First-principles data

ZnGe2O3 (P4/nmm, #129) | rev-vdW-DF2 | density of states within about 0.4 eV of the Fermi level 0.108 states/eV per atom
Ni3In2Sb2 (C2/m, #12) | GGA-PBE | density of states within about 0.2 eV of the Fermi level 0.493 states/eV per atom
SnAsBr (P3m1, #156) | r²SCAN+D3(BJ) (remark: doubtful) | hole mass (harmonic mean over directions) 0.267 m_e
Ta2Nb3MoC6 (P3m1, #156) | GGA-PBEsol | lattice constant a 3.133 Å | lattice constant c 15.30 Å | density 10.32 g/cm³ | mean distance to the nearest neighbour 2.206 Å
ordered Si2.5Ge0.5N4 (Cc, #9), uniaxially strained by -1.6% along [100] | GFN1-xTB (tight binding) | hole mass (harmonic mean over directions) 2.412 m_e | energy relative to the unstrained cell 2.039 meV/atom | uniaxial stress, positive in tension -3.470 GPa
fluorite CdF2 | PET-OMat-S+D3(BJ) (machine-learned potential) | volume 13.5 Å³ per atom [experiment: volume 13.03 Å³/atom (diffraction)]
Ca3SnI8 (P3m1, #156), (0001) biaxial strain, ε∥ = +1%, ε⊥ = 0 | DFT-LDA | energy relative to the unstrained cell 1.064 meV/atom | mean in-plane stress, positive in tension 0.442 GPa
BaZn2As2 (Pnma, #62), uniaxially strained by -1.5% along [100] | PET-OMAD-S+D3(BJ) (machine-learned potential) | volume 21.4 Å³ per atom [experiment: unstrained BaZn2As2 (Pnma): volume 23.19 Å³/atom (diffraction)]
cubic PbTiO3 (Pm-3m, #221) | GGA-PBE | Poisson's ratio (Hill average) 0.274 | longitudinal speed of sound in a polycrystal 6.092 km/s | transverse speed of sound in a polycrystal 3.398 km/s | elastic Debye temperature 485.2 K [experiment: PbTiO3 (phase not stated): Poisson's ratio 0.2 (approximate, ceramic with PbTiO3 main phase); PbTiO3 (P4mm): Debye temperature 337 K (polycrystal, calorimetric, specific heat)]
Mn2PSbS6, nanosheet | GGA-PBE (remark: doubtful) | electron affinity 4.76 eV
Pb3Cr2Ge4O14 (P1, #1) | r²SCAN | net moment 0.26 μB per atom
ordered Hf0.5Ti0.5N (P4/mmm, #123), -1% equibiaxial strain in (001) | PET-OMAD-S (machine-learned potential) | lowest optical phonon at the zone centre (negative if imaginary) 200.9 cm⁻¹
HfZr2TiO8 (Pm, #6) | GGA-PBEsol | lattice constant a 6.345 Å | lattice constant b 3.945 Å | lattice constant c 9.452 Å | density 3.767 g/cm³ | mean distance to the nearest neighbour 1.932 Å | β of the conventional cell 90.08 °
GeTaCSn (R3m) | DFT-LDA | energy of formation 0.38 eV per atom
In2NAs (Pmn21) | PBE+D3(BJ) | lowest optical phonon at the zone centre (negative if imaginary) 34.41 cm⁻¹
YGa2AlN4 (Pm, #6) | GGA-PBEsol (remark: doubtful: it includes the strain energy of another functional's geometry) | energy of formation -1.11 eV per atom
Ba2InNbO6 (P4/mmm, #123) | WC (remark: doubtful: it includes the strain energy of another functional's geometry) | energy of formation -2.72 eV per atom
TiTaRu2 (Fm-3m, #225), same cell size and shape as TiTaMo2 | r²SCAN | mean Fermi velocity 3.173 10⁵ m/s
AlB2N3 (Cmc2_1, #36), at 12 gigapascals | GLLB-SC | mean electron mass 0.88 electron masses
CsLuTi2O6 (Amm2, #38), at 1.5 gigapascals | GGA-PBEsol | hole mass (harmonic mean over directions) 1.451 m_e
LiS (P-62m, #189) | SCAN | volume 17.0 Å³ per atom
InGa2As3 (P3m1, #156), +1.6% equibiaxial strain in (10-10) | GGA-PBEsol (remark: without LO-TO splitting) | top optical phonon 246 cm⁻¹
SiGe (P-6m2), -1% biaxial strain in the (10-10) plane | GGA-PBEsol | lowest optical phonon at the zone centre (negative if imaginary) 60.48 cm⁻¹
BaPbZr2O6 (P4/mmm, #123) | GGA-PBEsol | computed smallest direct gap 3.519 eV
In2B3N5 (Fmm2, #42), at 1 gigapascals | rev-vdW-DF2 | mean electron mass 0.51 electron masses
Zn2SSe (P-4m2), +2.25% biaxial strain in the (001) plane, other dimensions held | r²SCAN | energy relative to the unstrained cell 8.956 meV/atom | mean in-plane stress, positive in tension 3.057 GPa
KFeF3 (I4/mcm, #140) | GGA-PBEsol | density 3.704 g/cm³ | mean distance to the nearest neighbour 2.208 Å | lattice constant a 5.776 Å | lattice constant c 8.168 Å | mean distance from the Fe site to its 6 nearest neighbours 2.042 Å
LuSe (P6_3/mmc, #194) | GGA-PBEsol | density of states at the Fermi level 0.721 states/eV per atom | mean Fermi velocity 4.321 10⁵ m/s
half-Heusler YNiBi | GGA-PBE | volume 22.8 Å³ per atom
ordered Cd0.75Zn0.25S (P-43m, #215), +4.5% shear, axes [001] and [110] | Stillinger-Weber (force field) | energy relative to the unstrained cell 6.411 meV/atom | shear stress 1.936 GPa
SnSi5Ge6 (C2, #5), +2% equibiaxial strain in (010) | GGA-PBE (remark: doubtful: the gap is so narrow that the bands may be inverted) | mean electron mass 0.14 electron masses
delafossite AgInO2 (R-3m, #166) | SevenNet-0 (machine-learned potential) (remark: without LO-TO splitting) | top optical phonon 545 cm⁻¹ [experiment: highest zone-centre phonon 614 cm⁻¹ (3-layer polytype, powder, Raman)]